Hf2Ti3NbN6 (space group C2/m, monoclinic) by DFT-r2SCAN -> atomic volume 10.4 Å³/atom
α-Ti2O3 by DFT-r2SCAN -> atomic volume 10.3 Å³/atom [measured: volume 10.53 Å³/atom (diffraction)]
K2Cd2Te3 (space group P41212, tetragonal) by r2SCAN+rVV10 -> atomic volume 35.2 Å³/atom
LiCu2AlS4 (space group I-4, tetragonal) by DFT-r2SCAN -> atomic volume 18.6 Å³/atom
KCaGaNF (space group P4/nmm, tetragonal) by DFT-r2SCAN -> atomic volume 16.8 Å³/atom
Ba12Rh5Ag (space group C2/m, monoclinic) by r2SCAN+rVV10 -> atomic volume 42.6 Å³/atom
Ba3Dy2Ag2O5Te2 (space group Cmc21, orthorhombic) by r2SCAN+rVV10 -> atomic volume 21.0 Å³/atom
Pb2BiSn2PTe4 (space group Cm) by DFT-r2SCAN -> atomic volume 32.1 Å³/atom